Benchmark for hannebachite (Ca2(SO3)2·H2O)

Volume: calculated: r2SCAN 12.99 Å³/atom | experiment: 13.05 Å³/atom (diffraction)